Q: What does PBE0@PBE give for the (001) face of gamma-TaNO (slab thickness = 19.2 Å)?
A: The calculated smallest direct gap is 3.758 eV.
As measured, bulk TaNO (C2/m) has a smallest direct gap of 2.59 eV (powder, optical).

Q: What does HSE06@PBE give for a 2D sheet of monoclinic Mo2SSe2Te (No. 11) (1-layer-thick film)?
A: The calculated smallest direct gap is 1.882 eV.

Task: estimate the PW91 result for the F_i^× defect in 3R-silver indium oxide (28-atom host supercell, chemical potentials taken from the elemental phases) (remark: doubtful: it includes the strain energy of another functional's geometry).
Answer: formation energy -1.1 eV

Task: estimate the HSE06@PBE result for a 2D sheet of trigonal lead bromide (PbBr2) (No. 156) (1-layer-thick film).
Answer: ionization energy 7.5 eV

Task: estimate the AM05 result for S substituting for N in InN (F-43m) (12.5% S).
Answer: calculated gap between filled and empty levels 0.000 eV

Q: What does PBE+D3(BJ) give for TlGaSeTe (P-6m2)?
A: The calculated gap between filled and empty levels is 0.000 eV.

Q: What does DFT-PBE give for the (10-10) face of hexagonal magnesium telluride (MgTe) (No. 186) (slab thickness = 8.0 Å)?
A: The calculated smallest direct gap is 2.068 eV.
Experiment gives bulk MgTe (zincblende, F-43m) a band gap of 3.4 eV (direct, low temperature).

Task: estimate the DFT-PBEsol result for the (010) face of monoclinic Na2CoGaO4 (No. 12) (slab thickness = 5.9 Å).
Answer: surface energy 1.5 J/m²

Q: What does HSE06@PBE give for a 2D sheet of trigonal ordered In0.5Ga0.5S (No. 164) (1-layer-thick film) (remark: doubtful)?
A: The ionization energy is 7.1 eV.

Task: estimate the r2SCAN+D3(BJ)-ATM result for the (110) face of tetragonal germanium dioxide (slab thickness = 12.5 Å).
Answer: ionization energy 8.3 eV

Task: estimate the WC result for the (11-20) face of trigonal InGa2As3 (No. 156) (slab thickness = 8.4 Å) (remark: doubtful: it includes the strain energy of another functional's geometry).
Answer: surface energy 0.6 J/m²

Q: What does DFT-PBE give for the H_O defect (next to 2 Fe) in tetragonal barium iron tantalate (Ba2FeTaO6) (No. 123) (16.7% H-doped)?
A: The density of states within about 0.4 eV of the Fermi level is 0.327 states/eV per atom and the spin polarisation near the Fermi level is -48.06 %.